Simulation summary

DFT (r2SCAN) run on gold germanide (AuGe4) in #68, biaxial ε∥ = -1.2%, (010) plane finished: mean density of states in a window of roughly ±0.2 eV centred on EF = 0.387 states/eV per atom
revTPSS run on CaCu2Sn2 in C2/m finished: mean density of states in a window of roughly ±0.2 eV centred on EF = 0.364 states/eV per atom
MS2 run on PbRhSc3SiY3 in #174, biaxial ε∥ = -3.6%, (0001) plane (remark: doubtful: the average over energy may be far from the value at the Fermi level itself, and can even change the other way) finished: mean density of states in a window of roughly ±0.2 eV centred on EF = 1.032 states/eV per atom
hybrid DFT (HSE06) run on Zr-Ag-Ni-In compound Zr2AgNi3In2 in #115, uniaxial strain ε = -3% along [001] finished: mean density of states in a window of roughly ±0.2 eV centred on EF = 0.455 states/eV per atom, σ (uniaxial, tension positive) = -2.598 GPa
DFT (PBEsol) run on Pd2CuGa in P4/mmm, +1.6% biaxial strain in the (001) plane, other dimensions held finished: mean density of states in a window of roughly ±0.2 eV centred on EF = 0.191 states/eV per atom, ⟨vF⟩ = 6.124 10⁵ m/s, strain energy Es = 7.933 meV/atom, mean in-plane normal stress in the tension-positive convention = 5.694 GPa
DFT (r2SCAN) run on YCrCo6 in P4/mmm (remark: doubtful) finished: mean density of states in a window of roughly ±0.2 eV centred on EF = 0.756 states/eV per atom, spin polarisation of the electronic states near the Fermi level = -86.37 %, max. atomic spin moment ms = 2.983 μ_B, orbital moment m_orb of the most strongly magnetic element = 0.002 μ_B
WC run on yttrium iron boride (YFeB) in #129, biaxial ε∥ = +1%, (001) plane finished: mean density of states in a window of roughly ±0.2 eV centred on EF = 1.060 states/eV per atom, spin polarisation of the electronic states near the Fermi level = -14.34 %, max. atomic spin moment ms = 0.550 μ_B
hybrid DFT (HSE06) run on Ta-W-Cr compound TaW5Cr in #42 finished: mean density of states in a window of roughly ±0.2 eV centred on EF = 0.350 states/eV per atom
MS-PBEl run on RhCo5Ni4 in P3m1 finished: mean density of states in a window of roughly ±0.2 eV centred on EF = 0.775 states/eV per atom, spin polarisation of the electronic states near the Fermi level = -56.87 %, max. atomic spin moment ms = 1.953 μ_B
PBEsol+SOC run on calcium magnesium silver silicide (CaMg2AgSi) in #107, lattice fixed to that of BaMg2AgSi finished: mean density of states in a window of roughly ±0.2 eV centred on EF = 0.427 states/eV per atom
DFT (PBEsol) run on Zr3Rh in Pm-3n, on the lattice of Nb3Rh finished: mean density of states in a window of roughly ±0.2 eV centred on EF = 0.972 states/eV per atom, Hill shear modulus = 41.32 GPa, modulus of elasticity (Hill average) = 117.1 GPa, elastic tensor component C11 = 355.4 GPa, elastic tensor component C12 = 173.2 GPa, elastic tensor component C44 = 22.78 GPa
DFT (LDA) run on NiAs-type MoN in P63/mmc, +1.8% shear strain between [11-20] and [1-100] finished: mean density of states in a window of roughly ±0.2 eV centred on EF = 0.450 states/eV per atom, ⟨vF⟩ = 7.152 10⁵ m/s, strain energy Es = 1.956 meV/atom, shearing stress (τ) = 3.602 GPa
AM05 run on Ta-Rh compound TaRh in #51 finished: mean density of states in a window of roughly ±0.2 eV centred on EF = 0.928 states/eV per atom, ⟨vF⟩ = 4.210 10⁵ m/s
DFT (PBEsol) run on palladium silver telluride (PdAg2Te) in #63 finished: mean density of states in a window of roughly ±0.2 eV centred on EF = 0.132 states/eV per atom
AM05 run on Ti4AlC2S in P-6m2 finished: mean density of states in a window of roughly ±0.2 eV centred on EF = 0.287 states/eV per atom
hybrid DFT (HSE06) run on yttrium palladium phosphide (YPd2P2) in #129 finished: mean density of states in a window of roughly ±0.2 eV centred on EF = 0.199 states/eV per atom
BEEF-vdW run on Nb-Ir-In compound Nb2Ir2In in #127 finished: mean density of states in a window of roughly ±0.2 eV centred on EF = 0.594 states/eV per atom
mBEEF run on iron germanide (Fe5Ge) in #164, without spin polarization finished: mean density of states in a window of roughly ±0.2 eV centred on EF = 1.744 states/eV per atom, relative energy vs. the run started from ferromagnetic order = 798.5 meV per Fe atom
hybrid DFT (HSE06) run on HfTi5Sn4 in P4/m finished: mean density of states in a window of roughly ±0.2 eV centred on EF = 0.567 states/eV per atom
DFT (LDA) run on HgF (mercurous fluoride) in #216 finished: mean density of states in a window of roughly ±0.2 eV centred on EF = 0.388 states/eV per atom, ⟨vF⟩ = 6.266 10⁵ m/s
DFT (LDA) run on CdHg2ZnO4 in Cmmm finished: mean density of states in a window of roughly ±0.2 eV centred on EF = 0.171 states/eV per atom
DFT (LDA) run on cesium cobalt oxide (CsCoO2) in #227 finished: mean density of states in a window of roughly ±0.2 eV centred on EF = 0.620 states/eV per atom, spin polarisation of the electronic states near the Fermi level = -63.97 %, max. atomic spin moment ms = 1.311 μ_B; vs observed: CsCoO2 (Cmce): ordered moment = 2.628 μB (for Co, 300 K, neutron powder diffraction)
DFT (LDA) run on S2Se2Te2Zr3 in #164 finished: mean density of states in a window of roughly ±0.2 eV centred on EF = 0.231 states/eV per atom
MVS run on Mg-Sc-Li compound Mg2Sc2Li in #139, +3% biaxial strain parallel to (100), zero out-of-plane strain (remark: doubtful: the average over energy may be far from the value at the Fermi level itself, and can even change the other way) finished: mean density of states in a window of roughly ±0.2 eV centred on EF = 0.757 states/eV per atom